At the r2SCAN level, NiCuAl (space group P3m1) shows a heat of formation of -0.13 eV atom⁻¹.
According to r2SCAN, TiZn₃ (space group Fm3̄m) has a heat of formation of -0.11 eV atom⁻¹.
According to PET-OMat-S (machine-learned potential), ordered Sc₀.₅In₀.₂₅Al₀.₂₅N (space group Cmmm) has a heat of formation of -1.12 eV atom⁻¹.
At the r²SCAN+D3(BJ) level, Al₃AsSb₂ (space group I4̄m2) (remark: doubtful: it includes the strain energy of another functional's geometry) shows a heat of formation of -0.31 eV atom⁻¹.
At the r2SCAN level, NiRu2Al3 (space group P-3m1) (remark: doubtful: it includes the strain energy of another functional's geometry) shows a heat of formation of -0.79 eV atom⁻¹.
According to PBE, AlBP2 (space group P3m1) has a heat of formation of -0.22 eV atom⁻¹.
At the LDA level, GePbC₂ (space group P4̄m2) shows a heat of formation of 0.97 eV atom⁻¹.
According to LDA, TiNbC₂ (space group P4/mmm) (remark: doubtful: it includes the strain energy of another functional's geometry) has a heat of formation of -0.81 eV atom⁻¹.
At the PBEsol level, NbCo2Ga (space group P4/mmm) shows a heat of formation of -0.26 eV atom⁻¹.
According to SevenNet-l3i5 (machine-learned potential), CdCS3 (space group R-3c) has a heat of formation of 0.01 eV atom⁻¹.
As measured, PtMg (P213) has a formation enthalpy of -0.816 eV per atom (give or take 0.022, at 298 K, by solution calorimetry). According to r2SCAN, PtMg (space group P213) (remark: doubtful: it includes the strain energy of another functional's geometry) has a heat of formation of -0.77 eV atom⁻¹.
At the PBEsol level, HfMoN (space group P3m1) shows a heat of formation of -0.89 eV atom⁻¹.
At the r2SCAN level, VMoC (space group R3m) (remark: doubtful: it includes the strain energy of another functional's geometry) shows a heat of formation of -0.29 eV atom⁻¹.
In experiments on HfH2 (I4/mmm), the formation enthalpy is -133 kJ/mol (298 K). According to PBEsol, epsilon-hafnium dihydride has a heat of formation of -0.58 eV atom⁻¹.
According to SevenNet-l3i5 (machine-learned potential), Ga₃Ni₂ (space group P3̄m1) has a heat of formation of -0.42 eV atom⁻¹.
According to PBE, In₂AlN₃ (space group P3̄m1) has a heat of formation of -0.07 eV atom⁻¹.
At the PET-OMAD-S (machine-learned potential) level, HfTi₂NbN₄ (space group P6̄m2) shows a heat of formation of -1.74 eV atom⁻¹.
Experimentally, Li5Sn2 (R-3m) has a formation enthalpy of -282 kJ/mol (δ). According to PET-OMat-S (machine-learned potential), Li₅Sn₂ (space group R3̄m) has a heat of formation of -0.41 eV atom⁻¹.
As measured, AuSn2 (Pbca) has a formation enthalpy of -0.1466 eV/atom (298.15 K). At the PBEsol level, AuSn₂ (space group Fm3̄m) shows a heat of formation of -0.15 eV atom⁻¹.
At the PET-MAD-S 1.6 (machine-learned potential) level, WRu₂Ag (space group Fm3̄m) shows a heat of formation of 0.29 eV atom⁻¹.
According to r2SCAN, Ta₂NbCN₂ (space group P3m1) has a heat of formation of -1.01 eV atom⁻¹.
At the PET-OMAD-S (machine-learned potential) level, GaAl₂P₃ (space group P3m1) shows a heat of formation of -0.51 eV atom⁻¹.
When AgInTe2 (I-42d) is measured, the formation enthalpy is -115.1 kJ/mol (powder, 298 K, solid-state EMF at 420-489 K). According to LDA, silver indium telluride (AgInTe₂) (space group I4̄2d) has a heat of formation of -0.21 eV atom⁻¹.
According to SevenNet-0 (machine-learned potential), ScYN2 (space group P4/nmm) has a heat of formation of -1.80 eV atom⁻¹.
According to PET-OMAD-S (machine-learned potential), In₃P₂As (space group I4̄m2) has a heat of formation of -0.20 eV atom⁻¹.
According to LDA, Ti₂Cd (space group I4/mmm) has a heat of formation of -0.12 eV atom⁻¹.
At the LDA level, MgCdZnTe₃ (space group P3m1) shows a heat of formation of -0.51 eV atom⁻¹.
At the PBEsol level, Na2HgI4 (space group P-42m) shows a heat of formation of -0.96 eV atom⁻¹.
According to PBE, ScCdGe (space group P6₃mc) (remark: doubtful: it includes the strain energy of another functional's geometry) has a heat of formation of -0.32 eV atom⁻¹.
At the SCAN level, In₂AlNAs₂ (space group I4̄m2) (remark: doubtful: it includes the strain energy of another functional's geometry) shows a heat of formation of -0.20 eV atom⁻¹.
At the PBEsol level, ordered TiNb₀.₅Ta₀.₅N₂ (space group Cmmm) shows a heat of formation of -1.54 eV atom⁻¹.
At the r2SCAN level, Pb2SnSe3 (space group I4/mmm) shows a heat of formation of -0.59 eV atom⁻¹.